Calculated properties

## monoclinic GeP (C2/m)
vdW-DF2 results
atomic volume: 24.6 Å3/atom
lab value: volume = 20.75 Å³/atom (90 K, diffraction)

## bromargyrite (AgBr)
LDA results
atomic volume: 21.8 Å3/atom
lab value: volume = 24.04 Å³/atom (diffraction)

## paraelectric ISSb (Pnma)
optB86b-vdW results
atomic volume: 29.7 Å3/atom
lab value: volume = 29.73 Å³/atom (diffraction)

## B3Cr5 (I4/mcm)
revPBE+D3 results
atomic volume: 8.8 Å3/atom
lab value: volume = 9.91 Å³/atom (diffraction)

## NiSnZr half-Heusler
PBE results
atomic volume: 19.4 Å3/atom
lab value: volume = 19.04 Å³/atom (diffraction)

## Ce3Ga3Ge2O10S3 (P-62c)
r2SCAN+D3 results
atomic volume: 15.5 Å3/atom

## CrB-type ScSi
revPBE+D3 results
atomic volume: 17.1 Å3/atom

## K2B4O7 (P-1)
PBEsol results
atomic volume: 12.0 Å3/atom
lab value: volume = 11.92 Å³/atom (diffraction)

## Fe2Ge3 (P-4c2)
r2SCAN+D3 results
atomic volume: 13.7 Å3/atom

## gamma-InSe (R3m)
revPBE results
remark: it relaxed far from the starting structure
atomic volume: 41.8 Å3/atom

## L12 FeNi3 (Pm-3m)
RPBE results
atomic volume: 11.5 Å3/atom
lab value: volume = 11.14 Å³/atom (diffraction)

## fcc Ag
BLYP results
atomic volume: 19.3 Å3/atom
lab value: volume = 16.87 Å³/atom (diffraction)

## chalcopyrite As2GeZn
r2SCAN+rVV10 results
atomic volume: 22.3 Å3/atom
lab value: volume = 22.40 Å³/atom (diffraction)

## chalcopyrite As2SnZn
BLYP results
atomic volume: 28.0 Å3/atom
lab value: volume = 25.04 Å³/atom (diffraction)

## CsCl-type IrLu
HSE06 results
atomic volume: 18.7 Å3/atom
lab value: volume = 18.50 Å³/atom (diffraction)

## CdI6Tl4 (P4/mnc)
r2SCAN+rVV10 results
atomic volume: 36.5 Å3/atom
lab value: volume = 37.19 Å³/atom (293 K, diffraction)

## B3Ca4GdO10 (Cm)
rVV10 results
atomic volume: 12.7 Å3/atom
lab value: volume = 12.49 Å³/atom (diffraction)

## B2 LaMg (Pm-3m)
r2SCAN results
atomic volume: 31.6 Å3/atom
lab value: volume = 31.05 Å³/atom (diffraction)

## SiP2O7 (Pa-3)
HSE06 results
atomic volume: 11.3 Å3/atom
lab value: SiP2O7 (P21/c): volume = 11.01 Å³/atom (diffraction)

## Re4Si7 (Cm)
vdW-DF-cx results
atomic volume: 13.7 Å3/atom

## double perovskite AlCa2NbO6
r2SCANh results
atomic volume: 11.0 Å3/atom

## chalcopyrite CuGaS2
LAK results
atomic volume: 19.5 Å3/atom
lab value: volume = 18.72 Å³/atom (diffraction)

## D022 Al3Ta
PET-OMat (a learned potential that was trained on PBE), at its own relaxed structure and not DFT's results
atomic volume: 16.0 Å3/atom
lab value: volume = 15.75 Å³/atom (293 K, diffraction)

## beta-Ga2Se3 (Cc)
LAK results
atomic volume: 26.4 Å3/atom
lab value: volume = 24.56 Å³/atom (diffraction)

## OTl2 (R-3m)
BLYP results
remark: it relaxed far from the starting structure
atomic volume: 49.4 Å3/atom
lab value: volume = 22.51 Å³/atom (diffraction)

## Th3P4-type La3S4
revPBE+D3 results
atomic volume: 22.7 Å3/atom
lab value: volume = 23.76 Å³/atom (diffraction)

## BaY2ZnO5 (Pnma)
HSE06 results
atomic volume: 13.8 Å3/atom
lab value: volume = 13.81 Å³/atom (diffraction)

## MAX-phase CGeV2
revPBE results
atomic volume: 12.1 Å3/atom

## B1 CZr
r2SCAN0 results
atomic volume: 13.0 Å3/atom
lab value: volume = 12.98 Å³/atom (298 K, diffraction)

## seligmannite AsCuPbS3
r2SCAN0 results
atomic volume: 23.2 Å3/atom
lab value: volume = 22.49 Å³/atom (diffraction)

## enargite-type Cu3PS4
r2SCANh results
atomic volume: 17.2 Å3/atom
lab value: volume = 17.52 Å³/atom (diffraction)

## Bi4Pb7Se13 (C2/m)
HSE06 results
atomic volume: 29.8 Å3/atom
lab value: volume = 28.43 Å³/atom (100 K, diffraction)